Relaxed structures from a DFT study of Zr on Mg's site in MgAl2O4 (Fd-3m)

They can include metastable forms and reference structures, such as a clean host or a free molecule. Learned potentials proposed many of the starting structures, and made any amorphous part.

A periodic cell (Al52Mg25O104Zr, charge +1, atomic moments summing to 0.8 μB), relaxed in r2SCAN:
182
Lattice="12.1271 4.0424 0 4.0424 0 12.1271 0 -12.1271 4.0424" pbc="T T T"
Mg 9.089 1.011 1.01
O 1.918 -2.124 1.898
O 9.987 -2.115 1.904
O 4.146 0.107 1.897
O 12.24 0.109 1.905
Al 2.025 -4.048 2.028
Al 8.077 -2.011 2.019
Al 6.07 0.002 2.029
Al 12.124 1.996 2.03
O 3.932 -4.149 2.135
O 6.168 -1.903 2.132
O 7.972 -0.102 2.134
O 10.217 2.135 2.125
Mg 7.06 -5.038 3.023
Mg 3.041 -1.016 3.044
Mg 11.102 -0.994 3.025
O 6.166 -8.196 3.932
O 3.93 -5.953 3.934
O 11.917 -5.853 3.885
O 2.132 -4.145 3.933
O 10.179 -4.115 3.914
O 7.967 -1.9 3.932
O 6.167 -0.102 3.933
O 12.015 2.127 3.936
Al 8.075 -8.086 4.038
Al 2.026 -6.052 4.042
Al 10.023 -6.024 4.022
Al 4.044 -4.038 4.048
Al 12.09 -3.958 4.022
Al 6.062 -2.016 4.046
Al 8.08 0.007 4.045
Al 10.1 2.023 4.047
O 10.005 -7.953 4.15
O 8.166 -6.17 4.15
O 12.235 -2.101 4.15
O 4.141 -10.232 4.15
O 1.892 -7.981 4.151
O 5.951 -3.927 4.155
O 4.154 -2.129 4.16
O 1.913 0.11 4.159
O 9.991 0.118 4.153
O 8.191 1.917 4.153
Zr 1.008 -11.115 4.864
Mg 5.054 -7.069 5.053
Mg 9.075 -3.011 5.061
Mg 5.053 1.014 5.06
Mg 13.141 1.015 5.06
O 5.956 -10.215 5.949
O 8.187 -7.972 5.948
O 1.908 -6.166 5.95
O 9.998 -6.166 5.939
O 12.229 -3.933 5.939
O 4.151 -3.929 5.959
O 5.954 -2.129 5.958
O 8.192 0.116 5.955
O 9.991 1.916 5.957
Al 4.069 -10.101 6.072
Al 2.022 -8.055 6.072
Al 10.076 -8.085 6.072
Al 8.071 -6.06 6.069
Al 6.061 -4.041 6.065
Al 4.045 -2.019 6.069
Al 12.124 -2.005 6.069
Al 2.025 0 6.072
Al 10.106 0.006 6.063
O 2.139 -9.985 6.224
O 3.929 -8.195 6.167
O 12.006 -8.202 6.227
O 6.169 -5.953 6.175
O 7.973 -4.155 6.17
O 2.134 -1.906 6.18
O 10.218 -1.906 6.168
O 3.935 -0.106 6.18
O 12.018 -0.103 6.173
Mg 7.071 -9.093 7.077
Mg 3.031 -5.049 7.076
Mg 11.11 -5.046 7.083
Mg 7.078 -1.01 7.068
O 3.938 -9.993 7.977
O 2.13 -8.187 7.977
O 10.207 -8.195 7.978
O 7.975 -5.958 7.971
O 6.175 -4.156 7.972
O 3.935 -1.902 7.986
O 12.019 -1.91 7.969
O 10.218 -0.109 7.97
Al 2.024 -10.102 8.119
Al 4.043 -8.08 8.087
Al 12.123 -8.087 8.12
Al 6.061 -6.064 8.084
Al 8.085 -4.046 8.078
Al 10.109 -2.02 8.077
Al 4.037 -0.003 8.084
Al 12.127 0.004 8.082
Al 14.145 2.021 8.085
O 5.951 -7.974 8.194
O 4.15 -6.172 8.194
O 12.237 -6.173 8.2
O 9.994 -3.93 8.189
O 8.197 -2.134 8.183
O 5.952 0.117 8.191
O 14.038 0.113 8.192
O 12.235 1.916 8.194
Mg 9.088 -7.075 9.1
Mg 5.052 -3.043 9.085
Mg 13.135 -3.026 9.097
Mg 9.109 1.016 9.084
O 4.149 -7.972 9.997
O 12.239 -7.974 10.009
O 5.95 -6.175 9.995
O 14.038 -6.173 10.008
O 8.198 -3.941 9.984
O 10.004 -2.136 9.984
Al 6.094 -0.026 10.048
O 4.165 0.126 10.043
O 12.235 0.113 9.99
O 14.031 1.908 9.99
Al 8.082 -10.102 10.108
Al 6.059 -8.083 10.106
Al 4.038 -6.061 10.103
Al 12.122 -6.059 10.111
Al 10.108 -4.046 10.099
Al 8.104 -2.039 10.086
Al 14.145 0.001 10.1
Al 12.123 2.021 10.101
O 6.171 -9.992 10.221
O 7.969 -8.193 10.221
O 10.214 -5.956 10.212
O 12.017 -4.151 10.21
O 3.932 -4.147 10.215
O 6.188 -1.93 10.198
O 14.254 -1.905 10.213
O 7.997 -0.122 10.197
O 10.213 2.134 10.217
Mg 3.026 -9.083 11.116
Mg 11.112 -9.095 11.12
Mg 7.083 -5.064 11.104
Mg 11.125 -1.017 11.102
Mg 15.135 3.01 11.11
O 7.968 -9.994 12.027
O 6.169 -8.196 12.026
O 14.264 -8.191 12.03
O 3.925 -5.949 12.013
O 12.013 -5.949 12.015
O 10.214 -4.154 12.01
O 8.009 -1.943 11.997
O 6.272 -0.204 11.969
O 14.257 -0.099 12.014
O 12.02 2.137 12.016
Al 6.068 -10.095 12.125
Al 8.086 -8.079 12.126
Al 10.104 -6.061 12.123
Al 4.035 -4.048 12.121
Al 12.119 -4.036 12.119
Al 6.1 -2.1 12.106
Al 14.141 -2.012 12.121
Al 8.165 -0.034 12.106
O 4.153 -10.214 12.234
O 9.995 -7.973 12.237
O 8.194 -6.171 12.237
O 5.957 -3.957 12.236
O 14.03 -3.922 12.23
O 4.172 -2.119 12.235
O 12.232 -2.125 12.234
O 10.021 0.111 12.235
Mg 5.053 -7.056 13.129
Mg 13.122 -7.073 13.129
Mg 9.111 -3.046 13.145
O 8.199 -7.965 14.034
O 9.995 -6.169 14.036
O 12.223 -3.92 14.03
O 5.941 -10.225 14.085
Al 4.011 -10.072 14.091
Al 10.107 -8.079 14.145
Al 8.088 -6.057 14.147
Al 14.125 -4.017 14.132
O 3.916 -8.169 14.241
O 14.235 -5.935 14.24
O 12.016 -8.192 14.261
O 6.173 -5.953 14.263
Mg 7.097 -9.068 15.153
Al 10.112 -10.099 16.166

A periodic cell (Al24Mg11O48Zr, charge +2), relaxed in HSE06:
84
Lattice="-8.0847 -4.0424 4.0424 -4.0424 4.0424 8.0847 -4.0424 8.0847 -4.0424" pbc="T T T"
Al -4.049 5.99 -2.014
O -5.942 6.179 -1.917
O -9.994 3.927 -0.113
O -4.143 6.183 -0.125
O -5.942 7.976 -0.123
Al -2.088 2.027 -0.012
Al -8.014 4.033 -0.011
Al -6.054 6.065 -0.007
O -3.942 1.905 0.112
O -6.155 4.158 0.107
O -7.985 5.949 0.11
Mg -7.071 1.009 1.009
Zr -11.117 5.053 1.006
Mg -7.074 9.095 1.005
O -3.938 0.117 1.9
O -10.221 1.919 1.902
O -2.11 1.901 1.898
O -7.988 4.164 1.897
O -6.154 5.953 1.899
Al -2.085 -0.009 2.024
Al -4.049 2.027 2.022
Al -6.049 4.037 2.022
Al -8.013 6.071 2.025
O -8.193 -0.12 2.136
O -5.957 2.133 2.131
O -12.236 3.927 2.129
O -4.146 3.926 2.125
O -9.993 6.176 2.128
O -8.201 7.965 2.126
Mg -5.04 -0.992 3.009
Mg -9.077 3.022 3.046
Mg -5.043 7.064 3.029
O -8.196 -1.907 3.926
O -9.986 -0.12 3.929
O -4.151 2.13 3.929
O -5.949 3.937 3.926
O -8.205 6.165 3.918
O -9.997 7.965 3.922
Al -8.091 0.066 4.031
Al -6.057 2.03 4.032
Al -4.047 4.037 4.029
Al -8.086 8.073 4.037
Al -12.134 4.033 4.109
O -10.225 4.164 4.135
O -12.012 5.949 4.137
Al -10.097 6.072 4.11
O -6.18 0.091 4.156
O -7.966 1.92 4.157
O -6.175 8.17 4.152
O -7.966 10.002 4.156
Mg -7.072 5.049 5.05
Mg -11.117 9.094 5.049
Mg -11.114 1.009 5.052
O -7.966 0.09 5.942
O -6.18 1.919 5.942
O -7.97 8.17 5.948
O -12.016 4.158 5.967
O -3.923 4.158 5.969
O -10.224 5.953 5.969
Al -6.056 0.065 6.067
Al -8.09 2.03 6.066
Al -10.1 4.037 6.073
Al -12.129 6.065 6.069
Al -6.059 8.072 6.064
O -9.991 2.133 6.165
O -8.196 3.937 6.173
O -14.04 6.179 6.18
O -5.941 6.165 6.181
O -12.245 7.976 6.18
Mg -9.113 -0.992 7.082
Mg -5.069 3.017 7.054
Mg -9.093 7.064 7.08
O -8.193 2.129 7.971
O -9.998 3.926 7.976
O -12.248 6.183 7.98
Al -10.101 2.027 8.073
Al -8.093 4.037 8.075
Al -14.137 5.99 8.074
O -10.222 0.118 8.184
O -12.011 1.905 8.18
O -6.153 4.158 8.2
Al -10.099 -0.008 10.037
O -10.224 1.901 10.013
Al -12.134 2.027 10.034

A periodic cell (Al24Mg11O48Zr, charge +1, net moment 1 μB), relaxed in HSE06:
84
Lattice="-8.0847 -4.0424 4.0424 -4.0424 4.0424 8.0847 -4.0424 8.0847 -4.0424" pbc="T T T"
Al -4.056 6.01 -2.014
O -5.967 6.155 -1.908
O -9.94 3.849 -0.159
O -4.157 6.161 -0.111
O -5.957 7.964 -0.116
Al -2.06 2.041 -0.006
Al -8.031 4.014 -0.015
Al -6.063 6.058 -0.006
O -3.937 1.914 0.11
O -6.164 4.147 0.113
O -7.991 5.941 0.112
Mg -7.056 1.006 1.008
Zr -11.076 5.046 1
Mg -7.068 9.095 0.996
O -3.933 0.119 1.9
O -10.216 1.924 1.897
O -2.12 1.909 1.906
O -7.989 4.157 1.902
O -6.163 5.949 1.904
Al -10.101 0.002 2.021
Al -2.058 -0.016 2.02
Al -4.04 2.03 2.022
Al -6.057 4.039 2.026
Al -8.035 6.082 2.027
O -8.194 -0.096 2.126
O -5.951 2.134 2.135
O -12.283 3.871 2.149
O -4.15 3.932 2.134
O -8.174 7.992 2.136
O -9.948 6.249 2.166
Mg -5.034 -0.993 3.015
Mg -9.078 3.015 3.041
Mg -5.04 7.069 3.025
O -8.239 -1.846 3.911
O -10.004 -0.088 3.923
O -4.15 2.135 3.932
O -5.95 3.937 3.932
O -8.185 6.178 3.93
O -9.98 7.991 3.939
Al -8.096 0.054 4.033
Al -6.055 2.027 4.037
Al -4.045 4.044 4.041
Al -8.076 8.086 4.04
Al -12.13 4.024 4.067
O -10.214 4.157 4.128
O -12.004 5.944 4.125
Al -10.09 6.078 4.077
O -6.172 0.1 4.157
O -7.962 1.921 4.159
O -6.165 8.177 4.151
O -7.959 10.005 4.152
Mg -11.121 9.093 5.046
Mg -11.121 1.014 5.06
Mg -7.069 5.056 5.053
O -6.173 1.924 5.947
O -12.005 4.145 5.946
O -10.21 5.947 5.95
O -7.968 8.183 5.947
O -7.964 0.106 5.951
O -3.921 4.159 5.972
Al -6.041 0.06 6.076
Al -8.085 2.027 6.067
Al -10.096 4.036 6.059
Al -12.117 6.052 6.051
O -9.989 2.131 6.17
O -8.191 3.934 6.17
O -14.019 6.154 6.152
O -5.949 6.18 6.173
O -12.226 7.96 6.161
Mg -9.104 -0.997 7.078
Mg -5.059 3.024 7.066
Mg -9.093 7.07 7.07
O -8.192 2.134 7.972
O -9.989 3.928 7.971
O -12.214 6.149 7.958
Al -10.099 2.028 8.082
Al -8.083 4.044 8.074
Al -14.12 5.997 8.061
O -10.218 0.116 8.189
O -12.009 1.911 8.191
O -6.162 4.16 8.194
O -10.214 1.904 10.013
Al -10.09 -0.02 10.06
Al -12.129 2.037 10.072

A periodic cell (Al24Mg11O48Zr, net moment 2 μB), relaxed in HSE06 with forces of up to 0.12 eV/Å left:
84
Lattice="-8.0847 -4.0424 4.0424 -4.0424 4.0424 8.0847 -4.0424 8.0847 -4.0424" pbc="T T T"
Al -4.055 6.067 -2.026
O -5.989 6.155 -1.9
O -9.869 3.824 -0.227
O -4.162 6.176 -0.115
O -5.989 7.96 -0.094
Al -2.075 2.031 -0.009
Al -8.022 4.009 -0.034
Al -6.071 6.067 -0.006
O -3.964 1.911 0.106
O -6.161 4.152 0.114
O -7.997 5.939 0.121
Mg -7.062 0.989 1.016
Zr -10.962 5.037 1.014
Mg -7.077 9.111 0.996
O -3.969 0.11 1.906
O -10.205 1.918 1.9
O -2.17 1.912 1.913
O -7.988 4.155 1.906
O -6.162 5.947 1.911
Al -10.108 0.008 2.027
Al -2.081 -0.01 2.027
Al -4.062 2.025 2.021
Al -6.069 4.037 2.027
Al -8.025 6.094 2.048
Al -10.074 8.131 2.041
O -8.193 -0.113 2.137
O -5.967 2.133 2.135
O -4.168 3.934 2.133
O -12.37 3.9 2.16
O -9.874 6.283 2.231
O -8.15 8.014 2.152
Mg -5.066 -1.016 3.032
Mg -9.087 3.015 3.04
Mg -5.045 7.079 3.028
O -8.322 -1.881 3.904
O -10.026 -0.085 3.926
O -4.167 2.138 3.93
O -5.964 3.927 3.934
Al -6.072 2.019 4.043
Al -12.141 4.041 4.036
Al -4.054 4.04 4.042
O -8.148 6.198 3.962
O -9.963 8.01 3.956
Al -8.1 -0.003 4.051
O -10.206 4.151 4.143
O -11.995 5.947 4.122
Al -10.068 6.079 4.076
Al -8.066 8.105 4.051
O -6.168 0.115 4.162
O -7.976 1.902 4.164
O -6.156 8.198 4.154
O -7.951 10.024 4.152
Mg -11.118 9.105 5.033
Mg -11.139 1.016 5.053
Mg -7.075 5.041 5.063
O -12.008 4.142 5.935
O -10.199 5.942 5.946
O -7.964 0.097 5.961
O -6.178 1.923 5.959
O -3.926 4.145 5.96
Al -12.108 6.048 6.04
Al -14.118 8.061 6.012
O -7.972 8.215 5.95
Al -8.093 2.013 6.065
Al -10.106 4.029 6.05
O -14.003 6.145 6.132
O -12.19 7.949 6.13
O -10.003 2.12 6.17
O -8.205 3.92 6.168
O -5.982 6.188 6.157
Mg -9.105 -1.023 7.063
Mg -5.062 3.039 7.083
Mg -9.094 7.085 7.056
O -12.184 6.135 7.946
O -8.209 2.126 7.965
O -10.004 3.919 7.963
Al -10.116 2.017 8.078
Al -8.104 4.036 8.076
Al -14.108 6.023 8.063
O -10.224 0.102 8.177
O -12.025 1.902 8.194
O -6.211 4.148 8.189
O -10.214 1.898 9.984
Al -12.145 2.015 10.106

A periodic cell (Al24Mg11O48Zr, charge +2), relaxed in DD-RSH-CAM:
84
Lattice="-8.0847 -4.0424 4.0424 -4.0424 4.0424 8.0847 -4.0424 8.0847 -4.0424" pbc="T T T"
Al -4.048 5.989 -2.015
O -5.937 6.184 -1.914
O -9.995 3.928 -0.111
O -4.146 6.187 -0.13
O -5.937 7.973 -0.127
Al -2.089 2.026 -0.011
Al -8.013 4.034 -0.011
Al -6.053 6.065 -0.007
O -3.938 1.902 0.115
O -6.16 4.162 0.11
O -7.98 5.946 0.113
Mg -7.071 1.009 1.01
Zr -11.117 5.053 1.006
Mg -7.074 9.095 1.005
O -3.934 0.121 1.897
O -10.224 1.915 1.899
O -2.114 1.898 1.895
O -7.984 4.167 1.894
O -6.158 5.949 1.895
Al -2.086 -0.008 2.023
Al -4.05 2.027 2.021
Al -6.048 4.037 2.022
Al -8.012 6.071 2.025
O -8.197 -0.125 2.141
O -5.954 2.137 2.135
O -12.234 3.929 2.128
O -4.149 3.923 2.128
O -9.994 6.175 2.127
O -8.206 7.96 2.13
Mg -5.039 -0.991 3.008
Mg -9.075 3.021 3.047
Mg -5.043 7.064 3.029
O -8.195 -1.909 3.928
O -9.982 -0.125 3.926
O -4.155 2.133 3.925
O -5.945 3.934 3.922
O -8.209 6.169 3.914
O -9.993 7.96 3.917
Al -8.091 0.067 4.032
Al -6.057 2.03 4.032
Al -4.047 4.037 4.028
Al -8.086 8.072 4.037
Al -12.133 4.034 4.11
O -10.228 4.167 4.139
O -12.009 5.946 4.142
Al -10.098 6.071 4.111
O -6.184 0.094 4.16
O -7.963 1.916 4.16
O -6.178 8.175 4.156
O -7.963 9.998 4.159
Mg -11.117 9.095 5.049
Mg -11.113 1.009 5.051
Mg -7.072 5.049 5.05
O -7.962 0.094 5.939
O -6.183 1.914 5.939
O -7.967 8.174 5.944
O -12.013 4.162 5.963
O -3.92 4.161 5.965
O -10.227 5.949 5.965
Al -6.057 0.066 6.066
Al -8.09 2.03 6.066
Al -10.1 4.037 6.074
Al -12.129 6.065 6.07
Al -6.059 8.071 6.064
O -9.988 2.137 6.169
O -8.2 3.934 6.177
O -14.036 6.184 6.185
O -5.937 6.168 6.186
O -12.25 7.973 6.185
Mg -9.115 -0.991 7.083
Mg -5.07 3.016 7.052
Mg -9.094 7.064 7.08
O -8.197 2.133 7.968
O -9.995 3.922 7.973
O -12.252 6.187 7.976
Al -10.101 2.027 8.072
Al -8.094 4.037 8.076
Al -14.137 5.99 8.075
O -10.226 0.121 8.188
O -12.008 1.902 8.184
O -6.157 4.162 8.203
Al -10.1 -0.008 10.036
O -10.228 1.898 10.009
Al -12.134 2.026 10.033

A periodic cell (Al24Mg11O48Zr, charge +1, net moment 1 μB), relaxed in DD-RSH-CAM with forces of up to 0.13 eV/Å left:
84
Lattice="-8.0847 -4.0424 4.0424 -4.0424 4.0424 8.0847 -4.0424 8.0847 -4.0424" pbc="T T T"
Al -4.057 6.011 -2.014
O -5.965 6.157 -1.904
O -9.934 3.846 -0.161
O -4.16 6.164 -0.115
O -5.954 7.96 -0.118
Al -2.061 2.042 -0.008
Al -8.029 4.013 -0.016
Al -6.063 6.058 -0.006
O -3.933 1.91 0.113
O -6.167 4.151 0.116
O -7.988 5.938 0.117
Mg -7.057 1.006 1.008
Zr -11.08 5.046 1
Mg -7.067 9.097 0.997
O -3.929 0.122 1.897
O -10.22 1.921 1.894
O -2.124 1.905 1.902
O -7.985 4.161 1.898
O -6.167 5.946 1.901
Al -10.102 0.003 2.02
Al -2.059 -0.017 2.022
Al -4.041 2.029 2.022
Al -6.056 4.038 2.025
Al -8.033 6.083 2.028
O -8.198 -0.1 2.129
O -5.948 2.137 2.138
O -4.153 3.928 2.137
O -8.176 7.99 2.14
O -12.289 3.867 2.152
O -9.941 6.252 2.168
Mg -5.034 -0.993 3.015
Mg -9.077 3.016 3.041
Mg -5.041 7.069 3.025
O -8.246 -1.841 3.908
O -10.002 -0.09 3.919
O -4.154 2.138 3.928
O -5.945 3.933 3.928
O -8.187 6.182 3.927
O -9.976 7.987 3.935
Al -8.097 0.054 4.033
Al -6.055 2.027 4.037
Al -4.044 4.044 4.04
Al -8.076 8.086 4.039
Al -12.131 4.023 4.067
O -10.218 4.16 4.132
O -12 5.94 4.129
Al -10.088 6.078 4.076
O -6.175 0.103 4.16
O -7.959 1.916 4.162
O -6.168 8.184 4.154
O -7.957 10.002 4.156
Mg -11.121 9.092 5.046
Mg -11.12 1.014 5.059
Mg -7.069 5.055 5.053
O -7.961 0.109 5.948
O -6.176 1.919 5.944
O -12.002 4.148 5.941
O -10.213 5.944 5.944
O -7.965 8.188 5.943
O -3.917 4.163 5.969
Al -6.04 0.059 6.076
Al -8.085 2.026 6.067
Al -10.096 4.036 6.059
Al -12.116 6.052 6.051
O -9.985 2.135 6.173
O -8.195 3.93 6.174
O -14.014 6.158 6.156
O -5.947 6.184 6.176
O -12.228 7.956 6.165
Mg -9.104 -0.997 7.079
Mg -5.06 3.023 7.065
Mg -9.093 7.07 7.07
O -8.195 2.136 7.968
O -9.986 3.924 7.968
O -12.216 6.153 7.954
Al -10.099 2.027 8.081
Al -8.085 4.044 8.075
Al -14.12 5.999 8.062
O -10.22 0.119 8.194
O -12.006 1.907 8.195
O -6.166 4.164 8.198
O -10.218 1.901 10.01
Al -10.089 -0.019 10.061
Al -12.131 2.037 10.071

A periodic cell (Al24Mg11O48Zr, net moment 2 μB), relaxed in DD-RSH-CAM:
84
Lattice="-8.0847 -4.0424 4.0424 -4.0424 4.0424 8.0847 -4.0424 8.0847 -4.0424" pbc="T T T"
Al -4.064 6.039 -2.004
Al -6.096 8.067 -2.004
O -5.99 6.149 -1.886
O -9.898 3.83 -0.227
O -4.179 6.145 -0.083
O -5.989 7.947 -0.083
Al -2.046 2.042 -0.021
Al -8.054 4.014 -0.026
Al -6.078 6.054 0.007
O -3.934 1.91 0.108
O -6.181 4.143 0.118
O -7.989 5.934 0.124
Mg -7.056 1.008 0.996
Zr -11.097 5.034 1.014
Mg -7.081 9.097 1.004
O -3.935 0.118 1.9
O -10.224 1.929 1.897
O -2.137 1.908 1.904
O -7.978 4.149 1.907
O -6.184 5.939 1.918
Al -10.109 0.019 2.015
Al -4.042 2.025 2.018
Al -6.068 4.033 2.025
Al -8.058 6.08 2.045
Al -10.083 8.112 2.042
O -8.207 -0.08 2.104
O -5.947 2.13 2.135
O -4.161 3.925 2.139
O -12.346 3.837 2.228
O -9.903 6.275 2.231
O -8.168 8.004 2.154
Mg -5.044 -1.008 3.024
Mg -9.083 3.014 3.038
Mg -5.059 7.078 3.029
O -8.289 -1.816 3.837
O -10.018 -0.076 3.911
O -4.157 2.137 3.925
O -5.951 3.922 3.928
Al -8.096 0.024 4.025
Al -6.057 2.015 4.038
Al -4.049 4.042 4.041
O -8.166 6.195 3.959
O -9.971 8.006 3.957
Al -8.08 8.101 4.046
Al -12.145 4.016 4.07
O -10.214 4.147 4.146
O -12 5.931 4.138
Al -10.079 6.078 4.068
O -6.171 0.108 4.158
O -7.961 1.907 4.159
O -6.174 8.212 4.151
O -7.965 10.015 4.161
Mg -11.118 9.1 5.045
Mg -11.124 1.009 5.066
Mg -7.07 5.048 5.052
O -7.967 0.108 5.948
O -6.175 1.906 5.947
O -12 4.141 5.946
O -3.928 4.16 5.946
O -10.205 5.938 5.941
O -7.97 8.21 5.949
Al -12.117 6.051 6.046
Al -14.124 8.062 6.023
Al -8.084 2.014 6.064
Al -10.097 4.032 6.053
O -14.011 6.145 6.13
O -5.973 6.2 6.146
O -12.205 7.947 6.133
O -9.986 2.131 6.174
O -8.193 3.92 6.172
Mg -9.095 -1.011 7.079
Mg -5.057 3.029 7.065
Mg -9.095 7.079 7.065
O -12.204 6.143 7.941
O -8.197 2.134 7.964
O -9.981 3.923 7.963
Al -10.102 2.025 8.08
Al -8.08 4.041 8.075
Al -14.125 6.036 8.059
O -10.222 0.116 8.189
O -12.012 1.91 8.187
O -6.178 4.159 8.196
O -10.217 1.905 9.988
Al -12.142 2.042 10.076
